Simulation summary

Compound	Symmetry	System	Method	Remark	Formation energy from the elements [eV/atom]	experiment
Ga2Mn2Yb	I4/mmm	-	MACE-MPA-0 (machine-learned potential)	not the ground state	-0.2	-
Hf3Ge2SiN8	R3m	-	DFT (PBEsol)	-	-0.9	-
Al8P5As3	Amm2	Amm2 order with 38% unlike pairs	HSE06 hybrid DFT	-	-0.7	-
YPd2Zn	P63/mmc	-	rMS-RPBEl	-	-0.8	-
L21 AlVNi2	-	-	RPA@PBEsol	doubtful: it includes the strain energy of another functional's geometry	-0.4	-
InAl3P2As2	R3m	-	HSE06 hybrid DFT	doubtful: it includes the strain energy of another functional's geometry	-0.6	-
Pb2CdSnTe4	Imma	Imma order with 62% unlike pairs	PET-OMat-S (machine-learned potential)	-	-0.3	-
Mg2Ge2P3As	Amm2	50% unlike-species pairs, P1 ordering	DFT (PBEsol)	-	-0.2	-
SrPbSTe	R3m	-	RPA@r²SCAN	-	-1.4	-
Ni2Pt3Pd2	I4mm	-	HSE06 hybrid DFT	doubtful: it includes the strain energy of another functional's geometry	-0.1	-
UAsSe	I4/mmm	-	HSE06 hybrid DFT	-	-1.5	-
ZnSc6S2	P-62m	67% unlike-species pairs, P-62m ordering	PET-OMat-S (machine-learned potential)	-	-0.8	-
Y6N5F	C2/m	-	rMS-RPBEl	doubtful: it includes the strain energy of another functional's geometry	-1.8	-
RbUF6	R-3	-	HSE06 hybrid DFT	-	-3.7	RbUF6 (C2/m): formation enthalpy -2720 kJ/mol (298.15 K, solution calorimetry)
AgIn2F7	R-3m	-	SevenNet-0 (machine-learned potential)	-	-2.1	-
Pb5Se5S	C2/m	-	DFT (PBEsol)	-	-0.4	-